Calculated properties

compound, space group, case, theory, result, experiment
Ge(Se₁₋ₓSₓ)₂ (x = 0.375), Fdd2, random-alloy phase, HSE06, calculated E_gap with SO coupling 2.73 eV, -
ThNi₂B₂C, I4/mmm, -, r2SCAN, calculated E_gap with SO coupling 0.00 eV, "band gap 0 eV (a metal, no gap)"
In₄.₅Sc₁.₅WO₁₂, R3̄, random-alloy phase, HSE06, calculated E_gap with SO coupling 4.20 eV, -
In₂Se₂.₈₈₉O₀.₁₁₁, P6₁, random-alloy phase, HSE06, calculated E_gap with SO coupling 1.81 eV, -
AlP₁₋ₓAsₓ (x = 0.108), F4̄3m, random-alloy phase, HSE06, calculated E_gap with SO coupling 2.21 eV; calculated bowing constant of the band gap 0.27 eV, -
GaₓAl₁₋ₓAs (x = 0.745), F4̄3m, random-alloy phase, HSE06, calculated E_gap with SO coupling 1.61 eV; calculated bowing constant of the band gap 0.19 eV, -
InₓGa₁₋ₓSe (x = 0.25), R3m, random-alloy phase, HSE06, calculated E_gap with SO coupling 1.60 eV; calculated bowing constant of the band gap 0.26 eV, -
TiTaSe₄, P2/m, -, r2SCAN+rVV10, calculated E_gap with SO coupling 0.00 eV, -
GeₓZn₁₋ₓTe (x = 0.933), R3m, random-alloy phase, HSE06, calculated E_gap with SO coupling 0.81 eV; calculated Eg (direct) 1.04 eV, -
half-Heusler MgNiBi, -, -, r2SCAN, calculated E_gap with SO coupling 0.00 eV, -
ZnSn0.125Ge0.875P2, I-42d, random alloy, HSE06, calculated E_gap with SO coupling 1.87 eV; calculated Eg (direct) 2.09 eV; calculated bowing constant of the band gap 0.19 eV, -
Cu2Cd0.5Mg0.5SiSe4, Pmn21, random alloy, HSE06, calculated E_gap with SO coupling 1.79 eV; calculated bowing constant of the band gap 0.12 eV, -